First-principles data

Compound & Space group & System & Method & Remark & Result & observed \\
\hline
CaBi$_{2}$O$_{4}$(010) slab & Fdd2 & 8.9 Å thick film & HSE06 & - & theoretical bandgap 3.30 eV & - \\
Ba2PtAuAl4 & - & (010) film, about 8 Å thick (on the ordered crystal's own axes), with In for the outermost Al & HISS+SOC & - & theoretical bandgap 0.00 eV & - \\
monoclinic gadolinium orthoniobate & - & point defect Ta$_{\mathrm{Gd}}$, site fraction 1/4 & r²SCAN+SOC & - & total spin magnetic moment of the cell 18.94 μB; highest spin magnetic moment among all atomic sites 6.681 μB; largest absolute orbital contribution to an atom's magnetic moment 0.101 μB & - \\
CaZnGe & P-6m2 & point defect Vac$_{\mathrm{Zn}}$ (q = 0) (site 1 of 2), 36-atom simulation cell & PBEsol & doubtful: the average over energy may be far from the value at the Fermi level itself, and can even change the other way & mean density of states in a window of roughly ±0.4 eV centred on E$_{F}$ 0.367 states/eV per atom & - \\
HfNH(110) slab & F-43m & 8.7 Å thick film & sX-LDA & - & theoretical direct gap E$_{g}$,dir 2.051 eV & - \\
Nb$_{8}$SnAu$_{3}$C$_{4}$ & Imm2 & - & HSE06 & - & volume 15.0 Å3/atom & - \\
BaNiSe$_{2}$O$_{8}$ & R-3 & point defect O$_{\mathrm{i}}$ (q = 0), 36-atom simulation cell & PBEsol & - & total spin magnetic moment of the cell 6 μB; highest spin magnetic moment among all atomic sites 1.576 μB & - \\
TiNi4 & I4/m & (110) surface, 4.0 Å film & LDA & - & vacuum work function 4.92 eV & - \\
InGa$_{2}$As$_{3}$(110) slab & C222$_{1}$ & 16.5 Å thick film & HSE06 & - & theoretical bandgap 1.46 eV & - \\
BaSrZnWO6 & F-43m & neutral Zn-on-Sr antisite, 40-atom cell & HSE06 & doubtful: the cell's symmetry or starting geometry may have kept it from a lower structure & theoretical largest eigenvalue gap in the neighborhood of the Fermi level 2.567 eV; theoretical E$_{LUMO}$ − E$_{HOMO}$ 2.567 eV & undoped BaSrZnWO6 (Fm-3m): band gap 3.5 eV (powder, 295 K, diffuse reflectance) \\
SbSeCl & R-3m & 2D sheet, 1-layer slab & PBEsol+D3(BJ) & - & electron band mass 0.19 mₑ & - \\
La$_{3}$IrO$_{7}$ & Cmcm & - & r²SCAN & - & a-axis lattice constant 11.26 Å; lattice parameter b 7.448 Å; c-axis length 7.616 Å; density ρ 7.500 g/cm³; average distance from each atom to its closest neighbor 2.143 Å; mean bond length at the La site for 4-fold coordination 2.408 Å & a = 11.21, b = 7.498, c = 7.611 Å (single crystal, single-crystal X-ray diffraction, on the paper's own axes) \\
cadmium carbodiimide & R-3m & - & M08-SO & - & theoretical largest eigenvalue gap in the neighborhood of the Fermi level 5.969 eV; theoretical E$_{LUMO}$ − E$_{HOMO}$ 5.969 eV & - \\
Ag3TeSeS2F & Cm & - & PBEsol & - & optical transition energy (median) 3.397 eV; m$_{h}$* (harmonic average over directions) 0.741 mₑ & - \\
Pt$_{7}$ZnSi$_{2}$(100) slab & I4/mmm & 3.9 Å thick film & r²SCAN & - & mean density of states in a window of roughly ±0.2 eV centred on E$_{F}$ 0.361 states/eV per atom & - \\
Mg$_{2}$RhAu(110) slab & P4/mmm & 9.1 Å thick film & MS-B86bl & doubtful: it includes the strain energy of another functional's geometry & γ$_{surf}$ 1.27 J m-2 & - \\